How well do first-principles methods describe LaCr2Si2C (P4/mmm)?

Lattice constant c: measured: 5.43 Å (polycrystal, powder XRD) | calculated: DFT (r2SCAN) 5.433 Å; DFT-PBEsol 5.383 Å
Lattice constant a: measured: 4.063 Å (polycrystal, powder XRD) | calculated: DFT-PBEsol 3.967 Å; DFT (r2SCAN) 4.001 Å